beta-gallium mononitride, +1.5% uniaxial strain parallel to [111] / revPBE0 / calculated band gap Eg 3.6 eV; vs experiment: unstrained GaN (zincblende, F-43m): band gap = 3.3 eV (0 K)
Ca3 Mg1 N1 (Pm-3m, #221), at the lattice parameters of Sr3MgN / HSE06 hybrid DFT / calculated band gap Eg 0.0 eV
Al1 Bi2 Cr1 O6 (R3, #146) / r2SCAN+rVV10 / calculated band gap Eg 2.2 eV
IrPTe (Pmn21) / DFT (PBEsol) / calculated band gap Eg 0.3 eV
As1 Ga1 Si1 Te1 (P3m1, #156) / GW (G0W0 from HSE06) / calculated band gap Eg 1.1 eV
Ba1 Co2 Sb2 (I4/mmm, #139) / TM / calculated band gap Eg 0.0 eV
Cd1 Hg1 S2 (P3m1, #156), under biaxial strain of -1.2% in the (0001) plane / HSE06@PBE / calculated band gap Eg 1.1 eV
iridium diboride (Pmmn, #59) / DFT (PBEsol) / calculated band gap Eg 0.0 eV
cubic trihafnium tetranitride / HSE06 hybrid DFT / calculated band gap Eg 1.9 eV; vs experiment: band gap = 1.8 eV (at an unstated temperature, by x-ray absorption and emission)
Al1 Br2 Cl1 (P1, #1) / DD-RSH-CAM+SOC / calculated band gap Eg 6.6 eV
Cd2 Mg1 O3 S1 Zn1 (Pm, #6), -0.8% uniaxial strain parallel to [010] / HSE06 hybrid DFT / calculated band gap Eg 1.6 eV
Cd3 S3 Se2 Zn2 (R3m, #160) / HSE06 hybrid DFT / calculated band gap Eg 1.5 eV
SrO2 (Immm), at 7.5 GPa / HSE06 hybrid DFT / calculated band gap Eg 4.4 eV
Cs1 O4 Rb2 Tc1 (I-4, #82) / DFT (PBEsol) / calculated band gap Eg 0.9 eV
Ba1 O10 Si2 Sr5 (Fmm2, #42), under biaxial strain of -2.4% in the (001) plane / GW (G0W0 from r2SCAN) / calculated band gap Eg 5.7 eV
Bi4 Ge1 Te7 (P-3m1, #164), -2.4% strain along [11-20], no Poisson relaxation / HSE06 hybrid DFT / calculated band gap Eg 0.9 eV; vs experiment: unstrained Bi4 Ge1 Te7 (P-3m1): band gap = 0.21 eV (powder, temperature dependence of resistivity in the intrinsic region)
Si1 Ti1 V1 (P4/nmm, #129), +1% uniaxial strain parallel to [100] / HSE06 hybrid DFT / calculated band gap Eg 0.0 eV
Hf5 Mo1 (Cmmm, #65) / r2SCAN+D3(BJ)-ATM / calculated band gap Eg 0.0 eV
Mo1 V1 (P4/nmm, #129), (4+4) SL / HISS / calculated band gap Eg 0.0 eV
ε-indium(II) selenide / r2SCAN+rVV10 / calculated band gap Eg 0.8 eV; vs experiment: band gap = 1.31 eV (4 K, near-band-edge photoluminescence peak)
Cd6 S5 Te1 (P3m1, #156) / LC-ωPBE / calculated band gap Eg 5.3 eV
Ir1 Mo1 O6 Ru1 (P3m1, #156), under biaxial strain of -0.5% in the (0001) plane / DFT (PBEsol) / calculated band gap Eg 0.0 eV
Hf2 S1 Se5 Zr1 (Cm, #8) / vdW-DF3-opt1 / calculated band gap Eg 0.5 eV
Mg2 Pd3 Sb1 (P-3m1, #164), under biaxial strain of -2.4% in the (0001) plane / HSEsol / calculated band gap Eg 0.0 eV
Fe2 Ge2 La1 (I4/mmm, #139) / HSE06 hybrid DFT / calculated band gap Eg 0.0 eV; vs experiment: band gap = 0 eV (a metal, no gap)
Ba2 Co1 O2 Se2 Zn1 (P3m1, #156), at the lattice parameters of Sr2CoZnO2Se2 / DFT-LDA / calculated band gap Eg 0.0 eV
As2 Ga4 P1 Sb1 (I-4, #82), -3% uniaxial strain parallel to [110] / LC-ωPBE / calculated band gap Eg 5.4 eV
B2 Nb1 V1 (Amm2, #38) / HSE06 hybrid DFT / calculated band gap Eg 0.0 eV
Al5 As4 P1 (I-4, #82) / rev-vdW-DF2 / calculated band gap Eg 1.6 eV
Al2 Sn1 Te1 (I-42d, #122) / evGW0@r2SCAN / calculated band gap Eg 1.7 eV
As1 Mg4 P7 Sr1 (P1, #1) / DSH / calculated band gap Eg 1.5 eV
Cd1 S1 Sb4 Tl4 (R3m, #160) / HSE12s / calculated band gap Eg 0.0 eV